cubic aluminum (space group Fm-3m) by PET-MAD-S 1.6 (machine-learned potential) → isotropic shear modulus μ (Hill approximation) 31.26 GPa, aggregate Young's modulus Y (VRH) 83.38 GPa, elastic stiffness coefficient c11 115.3 GPa, elastic stiffness coefficient c12 67.55 GPa, elastic stiffness coefficient c44 37.46 GPa [expt.: shear modulus = 26 GPa (bulk), Young's modulus = 70 GPa (bulk), C11 = 106.43 GPa (single crystal, 300 K), C12 = 61 GPa (face-centred cubic, literature experiment), C44 = 28 GPa (fcc, single crystal, 300 K, literature measurements)]